Simulation summary

Calculations on Bi2CrO4(SeO4)2 (space group C2/c) with r2SCAN+rVV10 yield a V/N of 15 Å³/atom. Calculations on YAsS3 (space group Cmc21) with rev-vdW-DF2 yield a V/N of 24 Å³/atom. With r2SCAN, we obtain for Sc2Ti3C4 (space group No. 12) a V/N of 12 Å³/atom. Calculations on CoSi2O5 (space group No. 12) with r2SCAN+U+rVV10 yield a V/N of 14 Å³/atom. Calculations on BaIn2Se2 (space group No. 166) with r2SCAN+rVV10 yield a V/N of 31 Å³/atom. Calculations on Zr6RuTe2 (space group P-62m) with r2SCAN yield a V/N of 22 Å³/atom. Calculations on Cr2TiO8 (space group No. 164) with r2SCAN+U+rVV10 yield a V/N of 13 Å³/atom. Calculations on ordered AlSb0.25As0.75 (space group No. 121) with r2SCAN+rVV10 yield a V/N of 24 Å³/atom. Calculations on emplectite BiCuS2 with PBEsol yield a V/N of 21 Å³/atom. Experimentally, it has a volume of 21.85 Å³/atom (diffraction). Calculations on KTlLa4O4Te3 (space group No. 123) with r2SCAN yield a V/N of 25 Å³/atom. Calculations on Sc6MoO12 (space group R-3) with r2SCAN yield a V/N of 11 Å³/atom. With r2SCAN, we obtain for Li2BaAl2O2N2 (space group No. 83) a V/N of 12 Å³/atom.